Calculated properties

We ran r2SCAN+rVV10 on TlAgCd<sub>2</sub>Se<sub>4</sub> (space group I-4) and found that its crystallographic density D<sub>x</sub> is 6.20 g/cc, its decomposition energy (negative if stable) is 22 meV/atom and its cohesive energy of the solid is 2.83 eV/atom.
We ran rev-vdW-DF2 on LiErS<sub>2</sub> (space group P6<sub>3</sub>mc) and found that its formation enthalpy is -1.94 eV/atom.
When TaI<sub>3</sub>Br<sub>2</sub> (space group P6<sub>3</sub>/mmc) is calculated with r2SCAN+rVV10, the static relative permittivity is 5.3.
When RuRh<sub>8</sub> (space group Immm) (without spin polarization) is calculated with r2SCAN, the cell volume per atom is 13.7 Å^3/atom.
Experiment gives CuNb2O6 (Pbcn) a volume of 11.26 Å³/atom (diffraction). When CuNb<sub>2</sub>O<sub>6</sub> (space group P2<sub>1</sub>/c) is calculated with r2SCAN, the cell volume per atom is 11.5 Å^3/atom.
When Cs<sub>2</sub>PtC<sub>2</sub> (space group P-3m1) (start: HSE06) is calculated with derived from G0W0 from HSE06, the band gap increase from HSE06 to G0W0 is 0.62 eV.
Experiment gives CsPbBr3 (Pnma) a density of 4.86 g/cm³ (orthorhombic). When orthorhombic CsPbBr<sub>3</sub> is calculated with PBE, the crystallographic density D<sub>x</sub> is 4.59 g/cc, the decomposition energy (negative if stable) is -19 meV/atom and the cohesive energy of the solid is 2.89 eV/atom.
When TlGeTe<sub>3</sub> (space group R-3) is calculated with r2SCAN+rVV10, the net magnetization is 0.00 μB per atom.
When NH<sub>4</sub>I<sub>7</sub> (space group R3m) is calculated with r2SCAN, the calculated bandgap is 1.68 eV.
When Os3Rh (space group Pm-3m) is calculated with PBE, the bulk modulus B<sub>0</sub> is 362 GPa.
We ran r2SCAN+U on RuNiY$_{2}$O$_{6}$ (space group P2$_{1}$/c) and found that its maximum magnetic moment on an individual atom is 1.64 Bohr magnetons, its spontaneous magnetization is 0.00 T and its energetic preference for ferromagnetism over the lowest-lying alternative ordering is -94 meV per magnetic atom.
We ran r2SCAN on gamma-CuTi-type ZrAg and found that its calculated bandgap is 0.00 eV.